DFT results

We ran LDA on orthorhombic bismuth orthoniobate and found that its cell volume per atom is 13.4 Å3/atom. As measured, it has a volume of 13.83 Å³/atom (diffraction).